{"formula": "Ge2TeSe6", "sg": "#12", "case": "on the lattice of Sn2TeSe6", "xc": "rVV10", "remark": "without LO-TO splitting", "highest optical phonon frequency at Γ [cm⁻¹]": 223}
{"formula": "K2CaIBr3", "sg": "Cm", "xc": "DFT-PBEsol", "remark": "without LO-TO splitting", "highest optical phonon frequency at Γ [cm⁻¹]": 201}
{"formula": "Mg2CdZnSe4", "sg": "#115", "case": "+2% biaxial strain in the (110) plane", "xc": "DFT-PBEsol", "remark": "without LO-TO splitting", "highest optical phonon frequency at Γ [cm⁻¹]": 326}
{"formula": "CaAl2Se4", "sg": "#97", "xc": "r²SCAN+D3(BJ)-ATM", "remark": "without LO-TO splitting", "highest optical phonon frequency at Γ [cm⁻¹]": 430}
{"formula": "AuCd5", "sg": "#189", "xc": "DFT-PBEsol", "remark": "without LO-TO splitting", "highest optical phonon frequency at Γ [cm⁻¹]": 155}
{"formula": "LaZnN", "sg": "#131", "xc": "MACE-MPA-0 (machine-learned potential)", "remark": "without LO-TO splitting", "highest optical phonon frequency at Γ [cm⁻¹]": 542}
{"formula": "AgZnPO4", "sg": "#82", "case": "-1.6% biaxial strain in the (001) plane", "xc": "DFT-PBEsol", "remark": "without LO-TO splitting", "highest optical phonon frequency at Γ [cm⁻¹]": 990}
{"formula": "KAgC2", "sg": "P4/mmm", "case": "-0.75% biaxial strain in the (110) plane", "experiment": "unstrained KAgC2 (P4/mmm): highest zone-centre phonon = 1963 cm⁻¹ (Raman)", "xc": "DFT-HSE06", "remark": "without LO-TO splitting", "highest optical phonon frequency at Γ [cm⁻¹]": 2069}
{"formula": "pyrite-type SnO2", "case": "+0.75% shear strain between [110] and [001]", "experiment": "unstrained SnO2 (rutile, P42/mnm): highest zone-centre phonon = 782 cm⁻¹ (single crystal, B2g, Raman active)", "xc": "PET-MAD-S 1.6 (machine-learned potential)", "remark": "without LO-TO splitting", "highest optical phonon frequency at Γ [cm⁻¹]": 662}
{"formula": "CsZn2BO3Cl2", "sg": "#155", "case": "-1.5% biaxial strain in the (0001) plane, other dimensions held", "xc": "DFT-PBEsol", "remark": "without LO-TO splitting", "highest optical phonon frequency at Γ [cm⁻¹]": 1274}
{"formula": "BaPb3O4", "sg": "I4mm", "case": "+1.5% uniaxial strain along [100]", "xc": "DFT-PBEsol", "remark": "without LO-TO splitting", "highest optical phonon frequency at Γ [cm⁻¹]": 440}
{"formula": "CsCdZn3As3", "sg": "#25", "xc": "DFT-r2SCAN", "remark": "without LO-TO splitting", "highest optical phonon frequency at Γ [cm⁻¹]": 217}
{"formula": "Mg4ZnCd3In4", "sg": "P-43m", "xc": "PET-OMAD-S (machine-learned potential)", "remark": "without LO-TO splitting", "highest optical phonon frequency at Γ [cm⁻¹]": 205}
{"formula": "VNbMoP3", "sg": "#146", "case": "+1.6% biaxial strain in the (0001) plane, other dimensions held", "xc": "DFT-r2SCAN", "remark": "without LO-TO splitting", "highest optical phonon frequency at Γ [cm⁻¹]": 397}
{"formula": "CdI2-type SnSe2", "case": "+1.5% uniaxial strain along [11-20]", "xc": "DFT (LDA)", "remark": "without LO-TO splitting", "highest optical phonon frequency at Γ [cm⁻¹]": 241}
{"formula": "HfSnO4", "sg": "#65", "xc": "DFT-r2SCAN", "remark": "without LO-TO splitting", "highest optical phonon frequency at Γ [cm⁻¹]": 785}
{"formula": "Mn2As", "sg": "#129", "case": "+1% uniaxial strain along [100]", "xc": "DFT-PBEsol", "remark": "without LO-TO splitting", "highest optical phonon frequency at Γ [cm⁻¹]": 333}
{"formula": "L12 NbRh3", "xc": "PET-OMat-S (machine-learned potential)", "remark": "without LO-TO splitting", "highest optical phonon frequency at Γ [cm⁻¹]": 205}
{"formula": "In2Al3As3P2", "sg": "#44", "xc": "DFT-r2SCAN", "remark": "without LO-TO splitting", "highest optical phonon frequency at Γ [cm⁻¹]": 419}
{"formula": "α-V2O5", "sg": "#59", "experiment": "highest zone-centre phonon = 992 cm⁻¹ (Raman spectroscopy)", "xc": "DFT-r2SCAN", "remark": "without LO-TO splitting", "highest optical phonon frequency at Γ [cm⁻¹]": 1055}
{"formula": "NaCuSe", "sg": "#63", "case": "at 4 GPa", "xc": "DFT-PBEsol", "remark": "without LO-TO splitting", "highest optical phonon frequency at Γ [cm⁻¹]": 327}
{"formula": "SiC", "sg": "I212121", "case": "-0.5% biaxial strain in the (001) plane", "experiment": "unstrained SiC (3C (zinc blende), F-43m): highest zone-centre phonon = 797.5 cm⁻¹ (292 K, FTIR reflectance)", "xc": "DFT-PBEsol", "remark": "without LO-TO splitting", "highest optical phonon frequency at Γ [cm⁻¹]": 871}
{"formula": "YPd2Al3", "sg": "#191", "case": "-1.5% biaxial strain in the (10-10) plane", "xc": "DFT-r2SCAN", "remark": "without LO-TO splitting", "highest optical phonon frequency at Γ [cm⁻¹]": 467}
{"formula": "CuGe2As3", "sg": "#9", "case": "on the lattice of CuSn2As3", "xc": "DFT-r2SCAN", "remark": "without LO-TO splitting", "highest optical phonon frequency at Γ [cm⁻¹]": 226}
{"formula": "CsGaSbH", "sg": "#156", "xc": "DFT-PBEsol", "remark": "without LO-TO splitting", "highest optical phonon frequency at Γ [cm⁻¹]": 1585}
{"formula": "Hf6PtAl2", "sg": "#189", "xc": "DFT-r2SCAN", "remark": "without LO-TO splitting", "highest optical phonon frequency at Γ [cm⁻¹]": 318}
{"formula": "ZnSiBi2", "sg": "#122", "xc": "DFT-PBEsol", "remark": "without LO-TO splitting", "highest optical phonon frequency at Γ [cm⁻¹]": 301}
{"formula": "wolframite-type ScTaO4", "xc": "DFT-PBEsol", "remark": "without LO-TO splitting", "highest optical phonon frequency at Γ [cm⁻¹]": 816}
{"formula": "Re6AlGe", "sg": "#200", "xc": "DFT-HSE06", "remark": "without LO-TO splitting", "highest optical phonon frequency at Γ [cm⁻¹]": 349}
{"formula": "GdNi2", "sg": "#227", "xc": "DFT-PBEsol", "remark": "without LO-TO splitting", "highest optical phonon frequency at Γ [cm⁻¹]": 267}
{"formula": "K2Li2ThO4", "sg": "#12", "case": "-0.75% biaxial strain in the (001) plane", "xc": "DFT-PBEsol", "remark": "without LO-TO splitting", "highest optical phonon frequency at Γ [cm⁻¹]": 562}
{"formula": "ZrTi2InC", "sg": "#123", "xc": "DFT-HSE06", "remark": "without LO-TO splitting", "highest optical phonon frequency at Γ [cm⁻¹]": 633}